First-principles data

compound  space group  lab value  theory  atomic volume [Å³/atom]
Y4Ti3SnO14  R-3m  -  MACE-MPA-0 (machine-learned potential)  12.3
IrNiSi$_2$  Pmc2$_1$  -  DFT (r2SCAN)  13.1
Zn$_4$TeSe$_3$  P$\bar{4}$3m  -  Stillinger-Weber (force field)  24.3
wurtzite ZnO  P63mc  volume = 11.90 Å³/atom (293 K, diffraction)  MACE-MPA-0 (machine-learned potential)  12.4
TiSiC$_2$  P6$_3$mc  -  SevenNet-0 (machine-learned potential)  11.6
SnOS  P213  -  DFT (LDA)  15.3
ScNbSi$_2$  Pmn2$_1$  -  PET-OMAD-S+D3(BJ) (machine-learned potential)  15.5
alpha-Bi$_2$Se$_3$  -  volume = 28.38 Å³/atom (diffraction)  PBE+D3(BJ)  28.1